- InSc3O6 (Cm): MACE-MPA-0 (machine-learned potential) volume 12.7 Å³ per atom
- hexagonal Cd1 Mg1 Pt4 (P6̄): PBEsol volume 15.6 Å³ per atom
- monoclinic Al2 Ga3 In1 P6 (Cm), (100) in-plane biaxial strain of +0.8%: GFN1-xTB (tight binding) volume 22.8 Å³ per atom
- Nb2Ni3Ag (R-3m): PBE volume 14.3 Å³ per atom
- tetradymite-type Sb₂SeTe₂: LDA volume 29.7 Å³ per atom [experiment: volume 30.32 Å³/atom (302 K, diffraction)]
- wurtzite gallium arsenide, (101̄0) in-plane biaxial strain of -1%: Tersoff (force field) volume 22.3 Å³ per atom [experiment: unstrained GaAs (F-43m): volume 22.59 Å³/atom (diffraction)]
- trigonal Cd1 S3 Zn2 (P3m1), (0001) in-plane biaxial strain of -0.8%: PET-OMat-S (machine-learned potential) volume 21.9 Å³ per atom
- monoclinic Ge1 N8 Si5 (Pm): PET-OMAD-S+D3(BJ) (machine-learned potential) volume 10.6 Å³ per atom
- ZnIn2SnO6 (P-6m2): PBE volume 13.2 Å³ per atom
- tetragonal Au3 Fe2 (I4/mmm): MACE-MPA-0 (machine-learned potential) volume 15.8 Å³ per atom
- monoclinic Se1 Te1 Ti1 (Pm): optB88-vdW volume 25.7 Å³ per atom
- cubic Laves phase LaNi₂, (001) in-plane biaxial strain of -3%: PBE volume 16.3 Å³ per atom [experiment: unstrained LaNi2 (Fd-3m): volume 16.29 Å³/atom (diffraction)]
- tetragonal K2 Nb1 O6 Ta1 (P4mm): SevenNet-0+D3(BJ) (machine-learned potential) volume 13.1 Å³ per atom
- cubic silver sulfide (Fm3̄m), at 4 GPa: r2SCAN+rVV10 volume 18.5 Å³ per atom [experiment: Ag2S (P21/c) at ambient pressure: volume 17.97 Å³/atom (diffraction)]
- trigonal C2 Ge1 Ta1 (P3m1), P3m1-ordered, unlike-pair fraction 25%: MACE-MPA-0 (machine-learned potential) volume 13.1 Å³ per atom
- orthorhombic Fe7 Mn1 (Cmmm): PET-OMat-S (machine-learned potential) volume 11.3 Å³ per atom
- cubic Ba1 Hf2 O6 Sr1 (Fm3̄m): SevenNet-l3i5 (machine-learned potential) volume 14.5 Å³ per atom
- monoclinic Nb3 Sc1 (P2/m), -1% uniaxial deformation along [100]: PBE volume 19.1 Å³ per atom
- monoclinic Ge1 S6 Si1 Sn1 (Cc), at 1 GPa: PET-OMat-S (machine-learned potential) volume 24.6 Å³ per atom
- rhombohedral Ga4 In1 N5 (R3̄m), (0001) in-plane biaxial strain of +1%: PET-OMat-S (machine-learned potential) volume 10.6 Å³ per atom
- HfTiSi2 (Cmmm), at 10 GPa: PBEsol volume 14.6 Å³ per atom
- Chevrel-phase LiMo₆Se₈, +2% uniaxial deformation along [11̄00]: PBEsol volume 19.8 Å³ per atom
- orthorhombic magnesium silicon nitride, (010) in-plane biaxial strain of +2%: PET-OMat-S (machine-learned potential) volume 11.1 Å³ per atom
- CdMg2N2 (P-3m1): PBE volume 13.0 Å³ per atom
- molybdenum: PBE volume 15.8 Å³ per atom [experiment: volume 15.57 Å³/atom (diffraction)]
- monoclinic Ir2 Pt1 Si4 Ti1 (Pm), -3% uniaxial deformation along [001]: PBEsol volume 14.7 Å³ per atom
- orthorhombic Bi1 Hf2 K1 O6 (Amm2): PBEsol volume 13.9 Å³ per atom
- cubic Al1 La1 Nb1 O6 Pb1 (F4̄3m): MACE-MPA-0 (machine-learned potential) volume 12.4 Å³ per atom
- trigonal Mg2 S1 Se1 (P3m1): PBEsol volume 24.3 Å³ per atom
- monoclinic Mg1 Mn1 O2 (C2/m): MACE-MPA-0 (machine-learned potential) volume 10.8 Å³ per atom
- hexagonal diamond silicon: spline MEAM (force field) volume 20.1 Å³ per atom [experiment: Si (Fd-3m): volume 20.02 Å³/atom (diffraction)]
- trigonal N1 Nb1 Ta1 (P3m1): LDA volume 13.1 Å³ per atom